According to r²SCAN, the (110) surface of Fe3Sn (space group Fm-3m) (4.2 Å film) has a net spin moment of 2.08 Bohr magnetons per atom.
At the PBEsol level, the (110) surface of B2 NiMn (space group Pm-3m) (12.2 Å film) shows a net spin moment of 2.15 Bohr magnetons per atom.
At the PBEsol level, the (001) MnAu2 surface (space group I4/mmm) (12.9 Å thick layer) shows a net spin moment of 1.38 Bohr magnetons per atom.
According to PBEsol, a thin (111)-oriented layer of NiSi2 (thickness ≈ 9 Å, V substituted for the outermost Si) has a net spin moment of 0.29 Bohr magnetons per atom.
According to mBJ, MgFeF4 (space group Cmmm) has a net spin moment of 0.67 Bohr magnetons per atom.
At the revPBE level, the (0001) A-Ce2O3 surface (11.9 Å thick layer) shows a net spin moment of 0.40 Bohr magnetons per atom.
At the PBE level, a sheet of VSnS4 shows a net spin moment of 0.13 Bohr magnetons per atom.
According to LDA, CrFeAs2 (space group Pmc21) has a net spin moment of 0.00 Bohr magnetons per atom.
At the PBE level, a (0001) film of Al (about 12 Å thick, with Co for the outermost Al) shows a net spin moment of 0.45 Bohr magnetons per atom.
According to r²SCAN, RhCoNiAl3 (space group Immm) has a net spin moment of 0.21 Bohr magnetons per atom.
At the PBE level, Sr2HfRuO6 (space group I4/m) shows a net spin moment of 0.20 Bohr magnetons per atom.
At the PBE level, Fe2PtNi9 (space group P4/mmm) shows a net spin moment of 0.97 Bohr magnetons per atom.
According to r²SCAN, K2ReICl5 (space group I4mm) has a net spin moment of 0.33 Bohr magnetons per atom.
At the PBEsol level, the (11-20) NiP2O6 surface (space group P-31m) (9.0 Å thick layer) (remark: not the ground state) shows a net spin moment of 0.22 Bohr magnetons per atom.
According to PBE, the (11-20) PdNi surface (space group R-3m) (4.0 Å thick layer) has a net spin moment of 0.59 Bohr magnetons per atom.
According to PBEsol, the (110) surface of MnFePtGa (space group F-43m) (4.2 Å film) has a net spin moment of 1.71 Bohr magnetons per atom.
According to r²SCAN, the (100) CaMnO3 surface (space group Pnma) (10.7 Å thick layer) (remark: not the ground state) has a net spin moment of 0.60 Bohr magnetons per atom.
At the rev-vdW-DF2 level, a sheet of 2H-VS2 (space group P63/mmc) (4 layers) shows a net spin moment of 0.26 Bohr magnetons per atom.
At the r²SCAN level, the (111) L12 Pd3Fe surface (space group Pm-3m) (8.8 Å thick layer) shows a net spin moment of 1.08 Bohr magnetons per atom.
At the BLYP level, the (110) Fe2CoNi surface (space group P4/mmm) (8.1 Å thick layer) (remark: doubtful: the cells may differ in a second way, such as a distortion that only some of them made, so their differences needn't come from the stated change) shows a net spin moment of 1.96 Bohr magnetons per atom.
According to WC, the (11-20) NiFe surface (space group R-3m) (7.4 Å thick layer) has a net spin moment of 1.68 Bohr magnetons per atom.
According to HSE06, MnCrAl2O4Cl4 (space group Fmm2) has a net spin moment of 0.58 Bohr magnetons per atom.
According to r²SCAN, the (110) MnCoPd2 surface (space group Pmmm) (6.7 Å thick layer) has a net spin moment of 1.74 Bohr magnetons per atom.
At the PBE level, the (10-10) RhCo2 surface (space group P-3m1) (6.8 Å thick layer) shows a net spin moment of 1.44 Bohr magnetons per atom.
At the PBEsol level, TiN (space group P-6m2) shows a net spin moment of 0.21 Bohr magnetons per atom.
At the r²SCAN level, Li2CoTiO4 (space group C2/m) shows a net spin moment of 0.38 Bohr magnetons per atom.
At the r²SCAN level, the (001) surface of FeB-type MnB (space group Pnma) (4.1 Å film) shows a net spin moment of 1.46 Bohr magnetons per atom.
According to LDA (VWN), FeCl2 (space group R-3m) has a net spin moment of 1.33 Bohr magnetons per atom. In the lab, FeCl2 (R-3m) shows a saturation moment per atom of 1.467 μB (single crystal, in a saturating field, 4.2 K, saturation magnetisation above the metamagnetic transition).
At the PBE+D4+U level, the (110) rock-salt GdS surface (9.8 Å thick layer) (remark: not the ground state) shows a net spin moment of 3.69 Bohr magnetons per atom.
According to LDA, the (110) K2MgMnF6 surface (space group C2/m) (6.2 Å thick layer) has a net spin moment of 0.50 Bohr magnetons per atom.
According to PBEsol, the (110) D03 Fe3Ga surface (6.0 Å thick layer) has a net spin moment of 1.74 Bohr magnetons per atom.
At the rev-vdW-DF2 level, CrPSe4 (space group C2/m) shows a net spin moment of 0.50 Bohr magnetons per atom.